Computed values

At the SCAN level, SiGe in P3m1 shows a volume of 21.3 Å³ per atom.
According to PW91, SrCaPb2O6 in P4/mmm has a volume of 16.0 Å³ per atom.
At the r²SCAN+rVV10 level, ScGeSbTe4 in R3m shows a volume of 30.1 Å³ per atom.
At the DFT-PBE level, Ba3Zr2SnO9 in P4/mmm shows a volume of 15.0 Å³ per atom.
At the DFT-PBE level, Sn2ScTaO6 in Fm-3m (at 20 GPa) shows a volume of 12.3 Å³ per atom.
According to PBE+D3(BJ), CuB2I8 in P-3m1 has a volume of 34.1 Å³ per atom.
At the DFT-PBE level, LiAgIn2S4 in I-4 shows a volume of 24.3 Å³ per atom.
According to GFN1-xTB (tight binding), PbSi4C5 in I-4 has a volume of 12.1 Å³ per atom.
According to PET-OMat-S (machine-learned potential), IrPtPd2Si4 in Pm has a volume of 15.0 Å³ per atom.
At the DFT-PBEsol level, CsCl-type PdMn (remark: not the ground state) shows a volume of 14.5 Å³ per atom. As measured, it has a volume of 15.63 Å³/atom (diffraction).
According to MACE-MPA-0 (machine-learned potential), HfMn4Al8 in I4/mmm has a volume of 14.4 Å³ per atom.
At the PET-OMat-S (machine-learned potential) level, CaFe2HfO6 in R32 shows a volume of 11.4 Å³ per atom.